{"compound": "Cd1 Na2 S4 Sn1", "space_group": "C2, #5", "method": "PBEsol", "volume per atom [Å³/atom]": 26}
{"compound": "zinc aluminate spinel", "method": "HSEsol", "static dielectric constant κ": 8, "experiment": "static permittivity = 8.5 (ceramic, at 12.3 GHz)"}
{"compound": "Fe2 Ga1 Mn1", "space_group": "Fm-3m, #225", "method": "vdW-DF-cx", "local spin moment on Fe [μB]": 0.01, "local spin moment on Mn [μB]": 2.25}
{"compound": "gallium(III) arsenide", "method": "r2SCAN+D3", "zone-center TO phonon frequency [cm^-1]": 270, "experiment": "zone-centre TO phonon = 8.06 THz, or 269 cm⁻¹ (cubic)"}
{"compound": "platinum", "method": "vdW-DF2", "aggregate shear modulus [GPa]": 25.3, "polycrystalline Young's modulus E [GPa]": 72.4, "orientation-averaged Poisson's ratio": 0.430, "elastic stiffness constant C11 [GPa]": 202, "elastic stiffness constant C12 [GPa]": 157, "elastic stiffness constant C13 [GPa]": 157, "experiment": "shear modulus = 61 GPa (polycrystal, 291 K, pure, cast), Young's modulus = 168 GPa (isotropic), Poisson's ratio = 0.39 (fcc, 293 K), C11 = 347 GPa (fcc), C12 = 245.8 GPa (single crystal, 300 K, inelastic X-ray scattering)"}
{"compound": "Cs1 Te3 Tm1 Zn1", "space_group": "Cmcm, #63", "method": "revTPSS", "ΔEf [eV/atom]": -1.1}
{"compound": "perovskite rubidium manganese trifluoride", "space_group": "Pm-3m, #221", "method": "r2SCAN0", "calculated bandgap [eV]": 6.8}
{"compound": "cubic CsSnCl3", "space_group": "Pm-3m", "method": "PBE", "volume per atom [Å³/atom]": 36, "experiment": "volume = 33.35 Å³/atom (diffraction)"}
{"compound": "zinc-blende ZnSe", "space_group": "F-43m", "method": "r2SCAN", "remark": "of the electrons alone, at long wavelengths", "n": 2.53, "birefringence Δn": 0.000, "experiment": "refractive index = 2.66 (wavelength given as 500-600 nm)"}
{"compound": "spinel CdCr2S4", "space_group": "Fd-3m", "method": "revPBE", "calculated bandgap [eV]": 0.7, "experiment": "optical gap = 1.6 eV (spinel, 298 K)"}
{"compound": "PtSe2", "space_group": "P-3m1", "system": "on the r2SCAN+rVV10 structure", "method": "HSE06 with spin-orbit coupling", "calculated bandgap [eV]": 0.0, "experiment": "PtSe2 (1T, P-3m1): band gap = 0.62 eV (film, bilayer, scanning tunneling spectroscopy)"}
{"compound": "corundum-type Mg4Ta2O9", "method": "HSE06", "static dielectric constant κ": 12, "experiment": "static permittivity = 10 (ceramic, microwave frequency)"}
{"compound": "schafarzikite (FeSb2O4)", "method": "optB88-vdW", "calculated minimum direct band gap [eV]": 0.19}
{"compound": "PdGa", "space_group": "P213", "method": "SCAN", "lattice parameter a [angstrom]": 4.882, "experiment": "a = 4.897 Å (295 K, Guinier powder X-ray diffraction)"}
{"compound": "Ga4SnS7", "space_group": "Pc", "method": "SCAN", "calculated minimum direct band gap [eV]": 2.89, "experiment": "band gap = 3.1 eV (monoclinic)"}
{"compound": "osmium sesquisilicide", "space_group": "Pbcn, #60", "method": "HSEsol", "calculated minimum direct band gap [eV]": 1.46, "experiment": "band gap = 2.3 eV (orthorhombic)"}